First-principles data

Q: What does PBEsol on HSE06 bands + spin-orbit coupling give for cubic LiZrIrGe (F$\bar{4}$3m)?
A: The isotropic average of the electron mobility at T = 300 K is 11.06 cm²/Vs and the directionally averaged hole mobility at 300 K is 65.17 cm²/Vs.

Task: estimate the HSE06 result for InSb-IV (Cmcm).
Answer: average volume per atom 28.0 A^3/atom
In experiments on InSb (F-43m), the volume is 33.98 Å³/atom (diffraction).

Task: estimate the r2SCAN-L result for Zn4Pd2GaAl (P-6m2) (remark: doubtful: it includes the strain energy of another functional's geometry).
Answer: E$_{form}$ -0.33 eV per atom

Task: estimate the r2SCAN+SOC result for tetragonal Ca$_{3}$AgSn$_{2}$ (P4/mmm).
Answer: average volume per atom 27.0 A^3/atom

Q: What does PBEsol give for LaInSe2 (R-3m)?
A: The crystal density is 5.643 g/cm^3, the average nearest-neighbor distance is 3.057 Å, the a is 4.310 Å, the c lattice constant is 22.59 Å and the mean La-site bond distance (CN = 6) is 2.988 Å.

Task: estimate the EAM (force field) result for tetragonal Pt$_{3}$Ni$_{2}$Au (P4/mmm).
Answer: G$_{H}$ 43.36 GPa, Young's modulus (Voigt–Reuss–Hill average) 121.4 GPa, elastic constant C$_{11}$ 300.5 GPa, elastic constant C$_{12}$ 168.8 GPa, elastic constant C$_{13}$ 189.9 GPa and elastic constant C$_{33}$ 195.9 GPa

Task: estimate the SCAN result for cubic IrCuAl$_{2}$ (Fm$\bar{3}$m).
Answer: average volume per atom 13.0 A^3/atom

Task: estimate the GW (G₀W₀@HSE06) result for rock-salt ZnO (Fm$\bar{3}$m) (under uniaxial strain of +0.75% in the [001] direction).
Answer: calculated minimum vertical band gap 4.319 eV
Experimentally, unstrained ZnO (P63mc) has a band gap of 3.3 eV (298 K).

Q: What does PBEsol give for tetragonal PtPd$_{3}$ (I4/mmm)?
A: The average volume per atom is 14.6 A^3/atom.

Q: What does PBEsol give for SnGe2STe2 (P3m1)?
A: The average volume per atom is 25.5 A^3/atom.

Task: estimate the PET-OMat-S (machine-learned potential) result for tetragonal ordered ZnS$_{0.5}$Te$_{0.5}$ (P$\bar{4}$m2).
Answer: average volume per atom 24.7 A^3/atom

Q: What does HSE06 give for hexagonal Au$_{3}$Al (P$\bar{6}$m2)?
A: The N(E) within ~0.2 eV of E$_{F}$ is 0.195 states/eV per atom and the ⟨v$_{F}$⟩ is 10.18 10⁵ m/s.

Q: What does HSE06 give for tetragonal TiCoAl (I4mm) (under uniaxial strain of -1.5% in the [001] direction)?
A: The N(E) within ~0.2 eV of E$_{F}$ is 0.566 states/eV per atom, the ⟨v$_{F}$⟩ is 3.032 10⁵ m/s, the ΔE vs. the undeformed cell is 1.573 meV atom⁻¹ and the uniaxial normal stress (compression negative) is -2.349 GPa.

Q: What does optB88-vdW give for trigonal CsNaPH (P3m1) (pressurized to 3 GPa)?
A: The average volume per atom is 23.6 A^3/atom.

Q: What does BEEF-vdW give for half-Heusler ZrPtSn (remark: without LO-TO splitting)?
A: The top zone-centre optical mode is 180 cm⁻¹.

Q: What does PET-OMAD-S (machine-learned potential) give for tetragonal Cs$_{2}$HgGeSe$_{4}$ (I$\bar{4}$)?
A: The B$_{0}$ is 21 GPa.

Q: What does PET-OMat-S (machine-learned potential) give for Ti2TaAl3 (Cmmm) (remark: without LO-TO splitting)?
A: The top zone-centre optical mode is 303 cm⁻¹.

Task: estimate the r²SCAN result for trigonal Mg$_{3}$Cd$_{2}$HgTe$_{6}$ (P3m1).
Answer: average volume per atom 34.6 A^3/atom

Q: What does PBEsol give for Mn2CoGa (F-43m) (+2.4% biaxial strain in the (001) plane) (remark: doubtful)?
A: The average volume per atom is 11.6 A^3/atom.

Q: What does r²SCAN give for tetragonal Pt$_{2}$AgCu$_{5}$ (I4/mmm)?
A: The average volume per atom is 13.2 A^3/atom.

Task: estimate the PBEsol result for tetragonal CoPtNiAl$_{3}$ (P4mm).
Answer: E$_{form}$ -0.74 eV per atom

Q: What does PET-OMat-S (machine-learned potential) give for K2Au2Se3S (Amm2)?
A: The E$_{form}$ is -0.60 eV per atom.

Task: estimate the r2SCAN+D3(BJ) result for CsKBi2O4 (C2) (remark: doubtful: it includes the strain energy of another functional's geometry).
Answer: E$_{form}$ -1.48 eV per atom

Q: What does PBEsol give for tetragonal TiNbSn$_{2}$As$_{2}$ (P4mm)?
A: The N(E) within ~0.2 eV of E$_{F}$ is 0.333 states/eV per atom, the G$_{H}$ is 60.43 GPa, the Young's modulus (Voigt–Reuss–Hill average) is 154.4 GPa, the elastic constant C$_{11}$ is 188.9 GPa, the elastic constant C$_{12}$ is 109.2 GPa and the elastic constant C$_{13}$ is 50.71 GPa.

Q: What does SCAN give for cubic PtZnIn (F$\bar{4}$3m)?
A: The N(E) within ~0.2 eV of E$_{F}$ is 0.373 states/eV per atom and the ⟨v$_{F}$⟩ is 10.72 10⁵ m/s.

Q: What does HSE06 give for tetragonal SrCuCl$_{4}$ (I4/mcm) (remark: not the ground state)?
A: The magnetization M is 0.17 μ_B/atom.

Q: What does r²SCAN give for Li3TaSSe3 (R3m)?
A: The static k value is 4.0.

Task: estimate the PET-OMAD-S (machine-learned potential) result for cubic Ti$_{6}$ZnSn (Pm$\bar{3}$).
Answer: E$_{form}$ -0.22 eV per atom

Q: What does HSE06 give for monoclinic Y$_{2}$CuAl$_{3}$ (Cm)?
A: The Debye temperature derived from elastic moduli is 427.2 K.

Task: estimate the r²SCAN result for rhombohedral InGa$_{5}$Sb$_{6}$ (R3) ((0001)-plane biaxial strain: -1%).
Answer: ΔE vs. the undeformed cell 2.314 meV atom⁻¹ and mean in-plane stress σ$_{∥}$ (positive = tensile) -1.277 GPa

Task: estimate the AM05 result for tetragonal NbAlC (P4/nmm).
Answer: N(E) within ~0.2 eV of E$_{F}$ 0.460 states/eV per atom

Q: What does HSE06 give for tetragonal K$_{2}$MnCl$_{4}$Br$_{2}$ (I4/mmm) ((001)-plane biaxial strain: +1.2%)?
A: The a is 7.188 Å, the c lattice constant is 9.995 Å, the crystal density is 2.796 g/cm^3, the average nearest-neighbor distance is 2.604 Å, the distance from potassium to the closest atom in its first coordination shell is 3.574 Å and the maximum first-shell bond length around potassium is 3.594 Å.